formula & symmetry & case & method & remark & result & observed \\
\hline
ordered Hf0.5Ti0.5O2 & R-3m & - & DFT-r2SCAN & - & calculated Eg 1.84 eV & Hf0.5Ti0.5O2 (orthorhombic, Pbcn): optical gap = 3.42 eV (nanostructure, nanocrystalline sputtered film, allowed indirect transition, optical transmission) \\
W4S3Se2Te3 & Pm & +3% biaxial strain in the (001) plane & rev-vdW-DF2 & - & calculated Eg 0.00 eV & - \\
AlAu2Mg & P6_3/mmc & uniaxial strain ε = -2% along [0001] & EAM (force field) & - & volume 19.1 Å³ per atom & - \\
MoSe8Ta2 & Cmmm & - & vdW-DF-cx & - & formation energy -0.16 eV/atom & - \\
CdMgS5Zn3 & R3m & - & RPBE & - & hole eff. mass (directional harmonic avg.) 0.610 m0 & - \\
NbReS2Se2 & P-6m2 & - & DFT-PBEsol & - & D(E) averaged from about 0.2 eV below to about 0.2 eV above EF 0.698 states/eV per atom; near-EF spin polarization 17.40 %; largest single-site spin moment (m_max) 0.319 μB & - \\
BNi3 & Pnma & at p = 6 GPa & DFT-r2SCAN & - & longest center-to-vertex distance in the Ni coordination polyhedron 2.016 Å; ΔV/V0 -2.261 % & - \\
BiCa4NbS8 & C2/m & - & DFT-HSE06 & - & calculated Eg 0.32 eV & - \\
hexagonal NiSb & - & - & rSCAN & - & formation energy -0.26 eV/atom & formation enthalpy = -66.2 kJ/mol (γ) \\
cinnabar (HgS) & P3_221 & (10-10) biaxial strain, ε∥ = -2.25%, ε⊥ = 0 & PBE+D3(BJ) & - & frequency of the lowest Γ-point optical mode (negative values denote imaginary frequencies) 35.99 cm⁻¹ & - \\
GaSb & - & (001) biaxial strain, ε = +2% & DFT-PBE & without LO-TO splitting & highest Γ-point phonon frequency 205 cm⁻¹ & GaSb (F-43m): highest zone-centre phonon = 226 cm⁻¹ (by Raman scattering, on a bulk sample) \\
As2CoNi & P-3m1 & uniaxial strain ε = -2.4% along [11-20] & DFT-PBE & - & volume 14.0 Å³ per atom & - \\
LiNbO3 & R3m & - & DFT-PBEsol & - & mean high-frequency relative permittivity 4.812 & LiNbO3 (R3c): electronic permittivity = 4.5 (single crystal, at 1060 nm, square of refractive index at 1.06 um) \\
rock salt AgCl & - & shear strain of +1.5% between the [001] and [110] directions & DFT-PBEsol & - & E_strain 0.057 meV per atom; stress in shear 0.071 GPa & - \\
GeSiO4 & I-4m2 & on the lattice of SnSiO4 & mBJ & - & calculated lowest direct bandgap 3.774 eV & - \\
CdHgS4Zn2 & Cm & (100) biaxial strain, ε = -2% & AM05 & - & electron band mass 0.12 m0 & - \\
NaO6Sn2Y & P4/mmm & - & DFT-PBEsol & - & formation energy -2.10 eV/atom & - \\
HfMg2O6Sn & R3 & - & HSE06+D3(BJ) & - & calculated lowest direct bandgap 5.411 eV & - \\
SiSn & I-4m2 & at 2 GPa & DFT-r2SCAN & - & D(E) averaged from about 0.2 eV below to about 0.2 eV above EF 0.373 states/eV per atom; average band velocity magnitude at EF 12.94 10⁵ m/s & - \\
Al2GaN4Sc & Pm & (010) biaxial strain, ε = +3% & DFT-r2SCAN & - & volume 12.1 Å³ per atom & - \\
CoFeNi2 & Cm & (001) biaxial strain, ε = +1% & DFT (LDA) & - & average of the two in-plane principal stresses (tension taken as positive) 3.654 GPa & - \\
AlGaS3 & Cm & - & DFT-PBEsol & - & formation energy -0.84 eV/atom & - \\
ScY2AlO6 & R3 & - & DFT-PBE & without LO-TO splitting & highest Γ-point phonon frequency 623 cm⁻¹ & - \\
Ba2Cu3LuO6 & P4/mmm & (001) biaxial strain, ε = -2.4% & DFT-r2SCAN & - & a 3.731 Å; length of lattice vector c 12.20 Å; mass density 7.201 g/cc; average nearest-neighbour interatomic distance 2.032 Å; shortest bond length from Ba to its first coordination sphere 2.704 Å; longest center-to-vertex distance in the Ba coordination polyhedron 2.960 Å & unstrained Ba2Cu3LuO6 (P4/mmm): a = 3.84, c = 11.841 Å (diffraction) \\